Computed values

Crystal, Symmetry, System, experiment, Theory, Remark, Result
WMo3N4, "P63mc, #186", +2% biaxial strain in the (0001) plane, -, DFT (r2SCAN), -, out-of-plane strain normal to (0001) -1.301 %
Mn3HgSTe3, "P3m1, #156", -, -, DFT-LDA, doubtful, D(E) averaged from about 0.2 eV below to about 0.2 eV above E_F 0.454 states/eV per atom
2H-ScCuO2, "P63/mmc, #194", -2.4% biaxial strain in the (10-10) plane, -, DFT (PBEsol), without LO-TO splitting, maximum zone-center phonon frequency (no LO-TO splitting) 792 cm^-1
fcc iridium, -, -, "shear modulus 208.88 GPa (A1 (fcc)), Young's modulus 524 GPa (annealed), C11 600 GPa (single crystal, 294 K), C12 249 GPa (fcc), C44 256 GPa (fcc, 298 K), Poisson's ratio 0.26 (fcc, 293 K)", CHGNet 0.3.0 (machine-learned potential), -, Hill shear modulus 76.32 GPa; Hill Young's modulus E_H 213.5 GPa; single-crystal elastic constant C11 432.4 GPa; single-crystal elastic constant C12 309.7 GPa; single-crystal elastic constant C44 88.32 GPa; Poisson's ratio (Voigt–Reuss–Hill average) 0.399
K2TaNbO6, "P4/mmm, #123", -, -, DFT (PBEsol), -, lattice parameter a 3.988 Å; c-axis lattice parameter 7.976 Å; density ρ 5.864 g/cm³; mean nearest-neighbour distance 2.157 Å
Zr2TiS3Se3, -, freestanding sheet, -, DFT (PBEsol), -, "calculated direct gap E_g,dir 0.631 eV"
C15 ZrMo2, Fd-3m, +1.6% biaxial strain in the (001) plane, "unstrained ZrMo2 (Laves, Fd-3m): band gap 0 eV (a metal, no gap)", DFT (PBEsol), -, calculated energy gap 0.00 eV
SnS2, -, "sheet, +3% biaxial strain in its plane", -, DFT-LDA, -, energy difference ΔE with respect to the unstrained lattice 17.94 meV per atom; mean normal membrane stress (tension positive) 2.519 N/m
CSi5N8, "I-4, #82", -0.5% uniaxial strain along [001], -, GFN1-xTB (tight binding), -, m_h* (harmonic average over directions) 2.354 m_0; energy difference ΔE with respect to the unstrained lattice 0.163 meV per atom; uniaxial stress σ (positive in tension) -1.150 GPa
Fe2Ni5, "R-3m, #166", +1.5% biaxial strain in the (11-20) plane, -, MACE-MPA-0 (machine-learned potential), -, volume 11.5 A^3/atom
Al2AsN, "Cm, #8", -, -, SevenNet-l3i5 (machine-learned potential), -, volume 15.9 A^3/atom
MgTa2O6 (magnesium tantalate), "P42/mnm, #136", -, -, DFT (PBEsol), "doubtful: the k-points may have missed a band edge, or a crossing of bands", m_e* 1.66 m_0
Cs2Ni2O3, "P21/c, #14", -, -, DFT (r2SCAN), -, highest spin magnetic moment among all atomic sites 1.290 Bohr magnetons
marcasite FeTe2, Pnnm, +1% uniaxial strain along [010], -, DFT (PBE), -, lowest ω_opt(Γ) (< 0 if imaginary) 110.1 cm^-1
cubic PTO, -, started as Pm-3m, -, HSEsol, doubtful: it includes the strain energy of another functional's geometry, E − E(P4mm) 22.77 meV per atom
In2GaN3, "Cm, #8", -1% biaxial strain in the (010) plane, -, DFT (PBEsol), doubtful: the gap is so narrow that the bands may be inverted, m_e* 0.04 m_0
Mo2RhNiAl4, "R-3m, #166", -, -, DFT-LDA, -, lowest ω_opt(Γ) (< 0 if imaginary) 84.88 cm^-1
Ge3SiO8, "Cmmm, #65", -, -, PBE0@PBE, -, calculated energy gap 4.48 eV
Ge2SSe, -, "freestanding sheet, +2% biaxial strain in its plane", -, HSE06@PBE, -, VBM depth below vacuum 5.46 eV
Sr3Zr2RuO9, P4/mmm, -, -, DFT (PBEsol), -, calculated energy gap 0.00 eV
Co4GeSi3, "R3, #146", -0.5% biaxial strain in the (0001) plane, -, DFT (PBEsol), -, energy difference ΔE with respect to the unstrained lattice 0.728 meV per atom; direction-averaged in-plane stress σ_ip (positive for tension) -2.115 GPa
AgCuAl2, "P-6m2, #187", -, -, AM05, -, volume 14.7 A^3/atom
In (indium), "P63/mmc, #194", -, In (I4/mmm): volume 26.14 Å³/atom (diffraction), DFT (r2SCAN), -, volume 26.0 A^3/atom
WMo3Se8, "P-6m2, #187", +1.5% biaxial strain in the (0001) plane, -, rev-vdW-DF2, -, lattice parameter a 3.352 Å; c-axis lattice parameter 25.90 Å; density ρ 7.271 g/cm³; mean nearest-neighbour distance 2.551 Å; minimum distance from Mo to its nearest neighbors 2.550 Å; longest center-to-vertex distance in the Mo coordination polyhedron 2.550 Å